First-principles data

In the lab, C10H22MgN4O16P4 (P-1) at ambient pressure shows a volume of 9.42 Å³/atom (294 K, diffraction). When C₁₀H₂₂MgN₄O₁₆P₄ (P1̄) (at p = 8 GPa) is calculated with rVV10, the V/N is 7.7 Å3/atom.